{"formula": "AsB5N2Sb2", "sg": "Cm", "xc": "HSE", "volume [Å³ per atom]": 11.5}
{"formula": "Na", "sg": "Im-3m", "case": "-2.25% biaxial strain in the (111) plane", "xc": "r²SCAN", "remark": "doubtful: the k-mesh, or the interpolation on it, may be too coarse", "volume [Å³ per atom]": 36.6, "measured": "unstrained Na (Im-3m): volume 37.98 Å³/atom (78 K, diffraction)"}
{"formula": "HfMg2Pt4ScSr2", "sg": "C222", "xc": "r²SCAN", "volume [Å³ per atom]": 22.4}
{"formula": "CsRb2Ir3S6", "sg": "Cm", "case": "-2% biaxial strain in the (001) plane", "xc": "r²SCAN", "volume [Å³ per atom]": 21.2}